rhombohedral NiO (nickel oxide) [R-3m], under uniaxial strain of -2% in the [1-100] direction; GGA-PBEsol; V/N: 8.7 A^3/atom [experiment: unstrained NiO (Fm-3m): volume 9.12 Å³/atom (diffraction)]